Computed values

LaTaO4 (space group #115) by PBEsol (remark: without LO-TO splitting) -> highest zone-center phonon frequency 652 cm⁻¹ [expt.: LaTaO4 (P21/c): highest zone-centre phonon 832 cm⁻¹ (polycrystal, 97.5% dense, infrared reflectivity fit)]
SnSi2Ge3 (space group #119), +3% biaxial strain in the (001) plane by PBEsol (remark: without LO-TO splitting) -> highest zone-center phonon frequency 359 cm⁻¹
CaC2-II (space group #15) by r2SCAN (remark: without LO-TO splitting) -> highest zone-center phonon frequency 1925 cm⁻¹ [expt.: highest zone-centre phonon 1874 cm⁻¹ (powder, Raman)]
In2GaSb2P (space group #44) by MACE-MPA-0 (machine-learned potential) (remark: without LO-TO splitting) -> highest zone-center phonon frequency 293 cm⁻¹
Ta3SeI7 (space group #186), at 8 GPa by PBE+D3(BJ) (remark: without LO-TO splitting) -> highest zone-center phonon frequency 294 cm⁻¹
Ge2BiGa3Se8 (space group #21) by PET-OMAD-S (machine-learned potential) (remark: without LO-TO splitting) -> highest zone-center phonon frequency 247 cm⁻¹
GeSb2S4 (space group I-4m2) by rVV10 (remark: without LO-TO splitting) -> highest zone-center phonon frequency 212 cm⁻¹
ordered CoGe0.125Si0.875 (space group #8) by MACE-MPA-0 (machine-learned potential) (remark: without LO-TO splitting) -> highest zone-center phonon frequency 387 cm⁻¹
SnHfSSe3, ultrathin sheet by PBEsol (remark: without LO-TO splitting) -> highest zone-center phonon frequency 302 cm⁻¹
GePt3S4 (space group #47) by PET-OMAD-S (machine-learned potential) (remark: without LO-TO splitting) -> highest zone-center phonon frequency 448 cm⁻¹
ZnHgSeTe (space group #25), +1% biaxial strain in the (100) plane by PBE (remark: without LO-TO splitting) -> highest zone-center phonon frequency 166 cm⁻¹
In2ScTiO6 (space group #87) by MACE-MPA-0 (machine-learned potential) (remark: without LO-TO splitting) -> highest zone-center phonon frequency 740 cm⁻¹